DFT results

crystal	symmetry	case	method	volume [Å³/atom]	experimental value
HfZr3O8	Pmmm, orthorhombic	-	PBE	11	-
CuAu-ordered Ga2AsSb	P-4m2	-	PBE+D3(BJ)	26	-
Y2HfGeO7	Cm, monoclinic	external pressure of 5 GPa	PET-MAD-S 1.6 (machine-learned potential)	12	-
ZrO2	Pnma	-	r²SCAN	21	ZrO2 (P21/c): volume = 11.74 Å³/atom (diffraction)
CaV2O6	C2/m, monoclinic	+0.5% uniaxial deformation along [001]	SevenNet-l3i5 (machine-learned potential)	16	-
BiNiO3	R3c, rhombohedral	-	PBE	12	-
La2PtSi6	Amm2	-	PBEsol	20	-
Hg3S2Se	Cm, monoclinic	-	revPBE	29	-